{"compound": "Ta3NbSe10", "space_group": "P4mm, No. 99", "method": "PBE", "volumetric mass density [g/cm³]": 4.222, "average nearest-neighbor distance ⟨d_NN⟩ [angstrom]": 2.451, "lattice parameter a [angstrom]": 6.850, "c [angstrom]": 11.95, "average Se-site bond length (2 nearest neighbors) [angstrom]": 2.474}
{"compound": "ZrPdGe2Si2", "space_group": "C2, No. 5", "method": "PBEsol", "volumetric mass density [g/cm³]": 6.855, "average nearest-neighbor distance ⟨d_NN⟩ [angstrom]": 2.647, "lattice parameter a [angstrom]": 5.109, "lattice constant b [angstrom]": 8.218, "c [angstrom]": 5.250, "cell angle beta (conventional cell) [degrees]": 118.7}
{"compound": "NbMnSi", "space_group": "P-62m, No. 189", "method": "PBE", "volumetric mass density [g/cm³]": 7.064, "average nearest-neighbor distance ⟨d_NN⟩ [angstrom]": 2.460, "lattice parameter a [angstrom]": 6.421, "c [angstrom]": 3.475, "average Mn-site bond length (4 nearest neighbors) [angstrom]": 2.409, "measured": "a = 6.416, c = 3.553 Å (Fe2P type, 293 K)"}
{"compound": "Ba2SrSn3O9", "space_group": "P4/mmm, No. 123", "method": "PBE", "volumetric mass density [g/cm³]": 6.666, "average nearest-neighbor distance ⟨d_NN⟩ [angstrom]": 2.241, "lattice parameter a [angstrom]": 4.153, "c [angstrom]": 12.46, "average distance from the Sn site to its first coordination shell [angstrom]": 2.074}
{"compound": "B1 sodium fluoride", "system": "-2% biaxial strain parallel to (001)", "method": "r²SCAN", "volumetric mass density [g/cm³]": 3.015, "average nearest-neighbor distance ⟨d_NN⟩ [angstrom]": 2.240, "distance from sodium to the closest atom in its first coordination shell [angstrom]": 2.240, "first-shell Na bond distance (max.) [angstrom]": 2.304, "perpendicular strain ε_⊥ along the (001) normal [%]": 0.820, "measured": "unstrained NaF (NaCl structure, Fm-3m): density 2.8045 g/cm³ (295 K)"}
{"compound": "GaTe", "space_group": "R3m", "method": "PBE+D3(BJ)", "volumetric mass density [g/cm³]": 5.500, "average nearest-neighbor distance ⟨d_NN⟩ [angstrom]": 2.563, "lattice parameter a [angstrom]": 4.079, "c [angstrom]": 24.80, "average Te-site bond length (3 nearest neighbors) [angstrom]": 2.680, "measured": "GaTe (monoclinic, C2/m): density 5.44 g/cm³"}
{"compound": "InGaPAs", "space_group": "P3m1", "method": "PBE", "volumetric mass density [g/cm³]": 4.807, "average nearest-neighbor distance ⟨d_NN⟩ [angstrom]": 2.509, "lattice parameter a [angstrom]": 4.117, "c [angstrom]": 6.835, "average As-site bond length (4 nearest neighbors) [angstrom]": 2.570}
{"compound": "BaHfInSn2", "space_group": "Cmmm", "method": "PBE", "volumetric mass density [g/cm³]": 7.283, "average nearest-neighbor distance ⟨d_NN⟩ [angstrom]": 3.125, "lattice parameter a [angstrom]": 10.79, "lattice constant b [angstrom]": 12.49, "c [angstrom]": 4.521, "average distance from the Sn site to its first coordination shell [angstrom]": 3.078}
{"compound": "CSi5", "space_group": "Imm2", "method": "PBEsol", "volumetric mass density [g/cm³]": 2.594, "average nearest-neighbor distance ⟨d_NN⟩ [angstrom]": 2.061, "lattice parameter a [angstrom]": 3.542, "lattice constant b [angstrom]": 10.82, "c [angstrom]": 5.093, "average C-site bond length (4 nearest neighbors) [angstrom]": 1.967}
{"compound": "ZrV4N5", "space_group": "I4/mmm, No. 139", "method": "LDA", "volumetric mass density [g/cm³]": 6.644, "average nearest-neighbor distance ⟨d_NN⟩ [angstrom]": 1.983, "lattice parameter a [angstrom]": 2.957, "c [angstrom]": 20.87, "average V-site bond length (6 nearest neighbors) [angstrom]": 2.082}
{"compound": "Os2Si3", "space_group": "P-4c2", "method": "PBEsol", "volumetric mass density [g/cm³]": 11.04, "average nearest-neighbor distance ⟨d_NN⟩ [angstrom]": 2.343, "lattice parameter a [angstrom]": 5.611, "c [angstrom]": 8.880, "average distance from the Os site to its first coordination shell [angstrom]": 2.625, "measured": "a = 5.576, c = 8.846 Å (diffraction); Os2Si3 (orthorhombic, Pbcn): density 11.15 g/cm³ (X-ray density)"}
{"compound": "AlB6Sb7", "space_group": "Fmm2, No. 42", "method": "PBE+D3(BJ)", "volumetric mass density [g/cm³]": 5.061, "average nearest-neighbor distance ⟨d_NN⟩ [angstrom]": 2.172, "lattice parameter a [angstrom]": 6.994, "lattice constant b [angstrom]": 27.08, "c [angstrom]": 6.541, "average distance from the Sb site to its first coordination shell [angstrom]": 2.160}